First-principles data

Within r²SCAN+SOC, LiSrRhF6 in P312 is found to have a formation enthalpy of -2.94 eV atom⁻¹.

Within r²SCAN+SOC, NiAs-type CrS (constrained to the NbS lattice) is found to have a net magnetic moment μ of 1.86 μB per atom.

Within r²SCAN+D3(BJ)-ATM, trigonal ScCu$_{2}$YO$_{4}$ (scandium copper yttrium oxide) in P$\bar{3}$m1 is found to have a m$_{e}$* of 0.92 m_0.

Within r²SCAN+D3(BJ)-ATM, tetragonal Pd$_{5}$ZnAs (palladium zinc arsenide) in P4/mmm (constrained to the Pd$_{5}$ZnP lattice) is found to have an electronic density of states near the Fermi level (within about 0.2 eV) of 0.338 states/eV per atom.

Within rev-vdW-DF2, tetragonal LaRhGe$_{3}$ (lanthanum rhodium germanide) in I4mm is found to have a calculated bandgap of 0.00 eV. When it is measured, the band gap is 0 eV (a metal, no gap).

Within AM05, half-Heusler LiZnN is found to have an atomic volume of 9.6 A^3/atom. In the lab, it shows a volume of 9.67 Å³/atom (diffraction).

tetragonal WRuNi$_{2}$ intermetallic in P4/mmm was studied in PET-OMat-S (machine-learned potential), where its compression modulus equals 248 GPa.

rutile GeO$_{2}$ (-0.8% axial strain in the [001] direction) was studied in LDA (VWN), where its calculated bandgap equals 1.71 eV. When unstrained GeO2 (rutile, P42/mnm) is measured, the band gap is 4.68 eV.

Within DFT-LDA, CrB3 in R-3m is found to have a formation enthalpy of -0.30 eV atom⁻¹.

Within vdW-DF3-opt1, CuHg2BS4 in I-4 is found to have a calculated bandgap of 0.15 eV.

monoclinic NaCd$_{2}$InSe$_{3}$S in Cm was studied in WC (remark: doubtful: it includes the strain energy of another functional's geometry), where its formation enthalpy equals -0.66 eV atom⁻¹.

trigonal La$_{2}$Cu$_{2}$GeSn in P3m1 (constrained to the Y$_{2}$Cu$_{2}$GeSn lattice) was studied in GGA-PBEsol, where its calculated bandgap equals 0.00 eV.

Within WC, tetragonal CoPd$_{3}$Ni$_{4}$ intermetallic in P4/mmm is found to have an electronic density of states near the Fermi level (within about 0.2 eV) of 1.398 states/eV per atom, a spin polarization ratio near the Fermi energy of -72.84 % and a largest single-site spin moment (m$_{max}$) of 1.878 μB.

Within PBEsol+D3(BJ), tetragonal KCuCl$_{2}$ (potassium copper chloride) in I$\bar{4}$2d (+1.5% biaxial strain parallel to (001)) is found to have a calculated direct band gap of 0.994 eV.

Within GGA-PBEsol, TaNi6Sn in P4/mmm (on the lattice of TaPt6Sn) (remark: without LO-TO splitting) is found to have an ω$_{max}$(Γ) of 166 cm⁻¹.

AuAlS2 in R-3m was studied in rev-vdW-DF2 (remark: without LO-TO splitting), where its ω$_{max}$(Γ) equals 460 cm⁻¹.